crystal, space group, case, method, result, experiment
AlMoN2, P-3m1, -, r2SCAN, mean atomic volume 9.2 Å³/atom, -
NbNiPt₂, I4/mmm, constrained to the HfPt₂Ni lattice, PET-OMat-S (machine-learned potential), GH 81.97 GPa; aggregate Young's modulus Y (VRH) 215.8 GPa; C11 256.5 GPa; C12 154.4 GPa; C13 162.3 GPa; C33 294.0 GPa, -
Ni₃Ti, Pmmn, -, HSE06, mean atomic volume 11.4 Å³/atom, Ni3Ti (P63/mmc): volume = 11.67 Å³/atom (diffraction)
Ni₄Pt₅Rh, P4/mmm, -, r2SCAN, net magnetization 0.66 μB/atom, -
PdV₃, Pm3̄m, -, PET-OMat-S (machine-learned potential), C11 155.2 GPa; C12 180.0 GPa; C44 47.10 GPa, -
Ga₇Ti, Fm3̄m, under biaxial strain of +1% in the (001) plane, MACE-MPA-0 (machine-learned potential), mean atomic volume 17.2 Å³/atom, -
Al₂SSeTe, Cm, -, SevenNet-l3i5 (machine-learned potential), bulk modulus K 24 GPa, -
FeInMn₆O₂, Fm3̄m, -, r2SCAN, C44 66.20 GPa; largest local spin magnetic moment μ_spin 3.731 μB; ν_VRH 0.193; longitudinal wave velocity of the polycrystalline aggregate 4.538 km s⁻¹; transverse sound velocity vt of the polycrystalline aggregate 2.798 km s⁻¹; Debye temperature from elastic constants 383.4 K, -